{"formula": "trigonal CdZn5S3Se3", "sg": "No. 156", "xc": "PET-OMat-S (machine-learned potential)", "remark": "without LO-TO splitting", "highest phonon wavenumber at q = 0 (without LO–TO splitting) [1/cm]": 317}
{"formula": "ZrTa2C2", "sg": "Immm", "xc": "PET-OMAD-S (machine-learned potential)", "remark": "without LO-TO splitting", "highest phonon wavenumber at q = 0 (without LO–TO splitting) [1/cm]": 654}
{"formula": "cubic ZrRuTe", "sg": "No. 216", "case": "+2.4% [111] uniaxial strain, lateral dimensions fixed", "xc": "PBEsol", "remark": "without LO-TO splitting", "highest phonon wavenumber at q = 0 (without LO–TO splitting) [1/cm]": 206}
{"formula": "orthorhombic K2AgSb", "sg": "No. 63", "xc": "r2SCAN", "remark": "without LO-TO splitting", "highest phonon wavenumber at q = 0 (without LO–TO splitting) [1/cm]": 191}
{"formula": "trigonal RaPbTeO6", "sg": "No. 149", "xc": "r2SCAN", "remark": "without LO-TO splitting", "highest phonon wavenumber at q = 0 (without LO–TO splitting) [1/cm]": 667}
{"formula": "cubic Cs2RbRhCl6", "sg": "No. 225", "case": "shear strain of +3% between the [110] and [001] directions", "xc": "PBEsol", "remark": "without LO-TO splitting", "highest phonon wavenumber at q = 0 (without LO–TO splitting) [1/cm]": 330}
{"formula": "triclinic CuAgHgSiSeTe3", "sg": "No. 1", "xc": "PBEsol", "remark": "without LO-TO splitting", "highest phonon wavenumber at q = 0 (without LO–TO splitting) [1/cm]": 365}
{"formula": "tetragonal silver tetraiodocadmate", "sg": "No. 111", "xc": "GFN1-xTB (tight binding)", "remark": "without LO-TO splitting", "highest phonon wavenumber at q = 0 (without LO–TO splitting) [1/cm]": 153}
{"formula": "orthorhombic ordered Hf0.25Zr0.5Ti0.25N", "sg": "No. 25", "xc": "PET-OMat-S (machine-learned potential)", "remark": "without LO-TO splitting", "highest phonon wavenumber at q = 0 (without LO–TO splitting) [1/cm]": 542}
{"formula": "rhombohedral ZnPb3S3Se", "sg": "No. 160", "case": "constrained to the SnPb3S3Se lattice", "xc": "r2SCAN", "remark": "doubtful: a control may not isolate what it is meant to, or may not be quite as described; without LO-TO splitting", "highest phonon wavenumber at q = 0 (without LO–TO splitting) [1/cm]": 231}
{"formula": "Mg2AsH", "sg": "R-3m", "xc": "PBEsol", "remark": "without LO-TO splitting", "highest phonon wavenumber at q = 0 (without LO–TO splitting) [1/cm]": 1688}
{"formula": "trigonal CsAgHfF6", "sg": "No. 149", "case": "shear strain of +6.75% between the [1-100] and [11-20] directions", "xc": "r2SCAN", "remark": "without LO-TO splitting", "highest phonon wavenumber at q = 0 (without LO–TO splitting) [1/cm]": 576}
{"formula": "cubic Ru2Ge", "sg": "No. 225", "xc": "r2SCAN", "remark": "without LO-TO splitting", "highest phonon wavenumber at q = 0 (without LO–TO splitting) [1/cm]": 277}
{"formula": "hexagonal BaAg2Ga3", "sg": "No. 191", "xc": "PBEsol", "remark": "without LO-TO splitting", "highest phonon wavenumber at q = 0 (without LO–TO splitting) [1/cm]": 185}
{"formula": "In5N4P", "sg": "R3m", "xc": "PET-OMat-S (machine-learned potential)", "remark": "without LO-TO splitting", "highest phonon wavenumber at q = 0 (without LO–TO splitting) [1/cm]": 534}
{"formula": "tetragonal V2Cu3", "sg": "No. 139", "case": "constrained to the V2Co3 lattice", "xc": "r2SCAN", "remark": "without LO-TO splitting", "highest phonon wavenumber at q = 0 (without LO–TO splitting) [1/cm]": 316}
{"formula": "orthorhombic B3As2Sb", "sg": "No. 44", "xc": "PBEsol", "remark": "without LO-TO splitting", "highest phonon wavenumber at q = 0 (without LO–TO splitting) [1/cm]": 684}
{"formula": "Pt2SSe3", "sg": "Cm", "case": "at 6 GPa", "xc": "r2SCAN+D3(BJ)", "remark": "without LO-TO splitting", "highest phonon wavenumber at q = 0 (without LO–TO splitting) [1/cm]": 326}
{"formula": "PbTe2", "sg": "I4/mcm", "xc": "N12", "remark": "without LO-TO splitting", "highest phonon wavenumber at q = 0 (without LO–TO splitting) [1/cm]": 173}
{"formula": "tetragonal LaAgTe", "sg": "No. 129", "case": "-1.5% uniaxial deformation along [100]", "xc": "PET-MAD-S 1.6 (machine-learned potential)", "remark": "without LO-TO splitting", "highest phonon wavenumber at q = 0 (without LO–TO splitting) [1/cm]": 137}
{"formula": "trigonal CsLaHgBr6", "sg": "No. 149", "case": "pressurized to 1 GPa", "xc": "HSE06", "remark": "without LO-TO splitting", "highest phonon wavenumber at q = 0 (without LO–TO splitting) [1/cm]": 170}
{"formula": "rhombohedral ordered KBa0.5Sr0.5I3", "sg": "No. 146", "case": "ε_biax = -1.5% in the (0001) plane", "xc": "r2SCAN", "remark": "without LO-TO splitting", "highest phonon wavenumber at q = 0 (without LO–TO splitting) [1/cm]": 122}
{"formula": "rhombohedral SnZrCl6", "sg": "No. 148", "case": "+1.6% uniaxial deformation along [0001]", "xc": "PET-MAD-S 1.6 (machine-learned potential)", "remark": "without LO-TO splitting", "highest phonon wavenumber at q = 0 (without LO–TO splitting) [1/cm]": 322}
{"formula": "ZnAlBO4", "sg": "I-4", "xc": "r2SCAN", "remark": "without LO-TO splitting", "highest phonon wavenumber at q = 0 (without LO–TO splitting) [1/cm]": 936}
{"formula": "tetragonal ordered MgMnSi0.75Ge0.25", "sg": "No. 107", "case": "+1.5% [110] uniaxial strain, lateral dimensions fixed", "xc": "PET-OMat-S (machine-learned potential)", "remark": "not the ground state; without LO-TO splitting", "highest phonon wavenumber at q = 0 (without LO–TO splitting) [1/cm]": 351}
{"formula": "hexagonal TaAu2", "sg": "No. 194", "xc": "PET-OMat-S (machine-learned potential)", "remark": "without LO-TO splitting", "highest phonon wavenumber at q = 0 (without LO–TO splitting) [1/cm]": 157}
{"formula": "rhombohedral GeBi2Te4", "sg": "No. 166", "case": "pressurized to 1.5 GPa", "measured": "GeBi2Te4 (R-3m) at ambient pressure: highest zone-centre phonon = 152 cm⁻¹ (single crystal, 300 K, Raman scattering)", "xc": "rVV10", "remark": "without LO-TO splitting", "highest phonon wavenumber at q = 0 (without LO–TO splitting) [1/cm]": 145}
{"formula": "orthorhombic NbPd2", "sg": "No. 71", "case": "ε_biax = -2% in the (100) plane", "xc": "r2SCAN", "remark": "without LO-TO splitting", "highest phonon wavenumber at q = 0 (without LO–TO splitting) [1/cm]": 212}
{"formula": "trigonal TiNb3C2P2", "sg": "No. 156", "xc": "PBEsol", "remark": "without LO-TO splitting", "highest phonon wavenumber at q = 0 (without LO–TO splitting) [1/cm]": 638}
{"formula": "rhombohedral SrAl2P2", "sg": "No. 166", "case": "constrained to the SrIn2P2 lattice", "xc": "PBEsol", "remark": "without LO-TO splitting", "highest phonon wavenumber at q = 0 (without LO–TO splitting) [1/cm]": 381}
{"formula": "hexagonal muriate of potash", "sg": "No. 194", "measured": "KCl (Fm-3m): highest zone-centre phonon = 145.4 cm⁻¹", "xc": "r2SCAN", "remark": "without LO-TO splitting", "highest phonon wavenumber at q = 0 (without LO–TO splitting) [1/cm]": 162}
{"formula": "tetragonal Y3Zn2Si", "sg": "No. 123", "xc": "r2SCAN", "remark": "without LO-TO splitting", "highest phonon wavenumber at q = 0 (without LO–TO splitting) [1/cm]": 251}